Simulation summary

MgTiO₃ (R3m) by r2SCAN+rVV10 -> volume 11.6 Å³/atom [observed: MgTiO3 (R-3): volume 10.25 Å³/atom (diffraction)]
TiSn₃Se₈ (C2/m) by PBE+D3(BJ) -> volume 24.3 Å³/atom
CsTe₂O₆ (R-3m) by r2SCAN+D4 -> volume 15.7 Å³/atom [observed: volume 15.51 Å³/atom (110 K, diffraction)]
Si₂GeN₄ (P2₁/m), +1% uniaxial strain parallel to [100] by PET-OMat-S (machine-learned potential) -> volume 11.3 Å³/atom
KVW₂O₈ (Imma) by PBE+U -> volume 12.7 Å³/atom
Ca₂In (Pnma) by r²SCAN -> volume 32.2 Å³/atom [observed: volume 32.53 Å³/atom (diffraction)]
Hf₂ZrTiO₈ (C222), +0.8% uniaxial strain parallel to [001] by PBEsol -> volume 13.2 Å³/atom
CrGa4 (C2/m) by PBE -> volume 16.1 Å³/atom
CsLiSO (P3m1) by AM05 -> volume 25.6 Å³/atom
VNbS₄ (I-4m2) by PBEsol -> volume 17.4 Å³/atom
Ni2GeSi (Pmc21), +3% biaxial strain in the (010) plane by MACE-MPA-0 (machine-learned potential) -> volume 13.2 Å³/atom
HfCoB (P-62m) by optB88-vdW -> volume 11.8 Å³/atom
In2BSb3 (Imm2), +1.2% uniaxial strain along [001] by PET-MAD-S 1.6 (machine-learned potential) -> volume 28.4 Å³/atom
tetragonal PbTiO₃, +1.5% uniaxial strain parallel to [110] by PET-OMat-S+D3(BJ) (machine-learned potential) (remark: doubtful: it relaxed to a cell whose proportions differ from the given one's by over 8%) -> volume 12.8 Å³/atom [observed: unstrained PbTiO3 (P4mm): volume 12.62 Å³/atom (298 K, diffraction)]
ZrSn₃Se₈ (P-3m1), under biaxial strain of -1.5% in the (0001) plane by rVV10 -> volume 26.4 Å³/atom
YInGa₄N₆ (Cm), under biaxial strain of +1.2% in the (010) plane by PET-MAD-S 1.6+D3(BJ) (machine-learned potential) -> volume 13.0 Å³/atom
PdMg₄ (Ccce) by r²SCAN -> volume 21.8 Å³/atom
Ca₂Mg₃Si (R-3m) by PET-OMAD-S (machine-learned potential) -> volume 24.3 Å³/atom
PtPdTe4 (P21/c), -2.4% uniaxial strain along [001] by LDA -> volume 23.7 Å³/atom
HfTiS₄ (P-3m1) by PET-OMat-S+D3(BJ) (machine-learned potential) -> volume 20.0 Å³/atom
W₂Mo₂S₃Se₅ (P3m1), pressure: 2 GPa by GFN1-xTB (tight binding) -> volume 17.8 Å³/atom
CdCl₂ (P4₂/mnm) by PET-MAD-S 1.6 (machine-learned potential) -> volume 25.5 Å³/atom [observed: CdCl2 (R-3m): volume 24.94 Å³/atom (diffraction)]
TiNb₃Ru₈Al₄ (R-3m), under biaxial strain of +2.4% in the (0001) plane by PBE -> volume 15.2 Å³/atom
SnGeSi₂O₈ (Pmmm) by MACE-MPA-0+D3(BJ) (machine-learned potential) -> volume 9.5 Å³/atom
PtAgCuAl (Pmmm) by optB88-vdW -> volume 14.8 Å³/atom
NaScHf₂O₆ (Pmm2) by PBEsol -> volume 13.4 Å³/atom
Ga₃Al₂P₂Sb₃ (Cm) by PET-OMat-S (machine-learned potential) -> volume 26.0 Å³/atom
CoFe (Fd-3m) by MEAM (force field) -> volume 11.4 Å³/atom [observed: CoFe (Pm-3m): volume 11.66 Å³/atom (diffraction)]
Cu₂ScAlO₄ (C2/m), +1% uniaxial strain parallel to [010] by r²SCAN -> volume 11.4 Å³/atom
Sc2AsPO8 (I-4m2), +1.5% biaxial strain in the (001) plane by r²SCAN -> volume 11.3 Å³/atom
LiV₂O₄ (Fd-3m), under biaxial strain of +0.75% in the (001) plane by CHGNet 0.3.0 (machine-learned potential) -> volume 10.7 Å³/atom [observed: unstrained LiV2O4 (Fd-3m): volume 10.00 Å³/atom (295 K, diffraction)]
Zn2SSe (P3m1), at 3 GPa by Stillinger-Weber (force field) -> volume 20.6 Å³/atom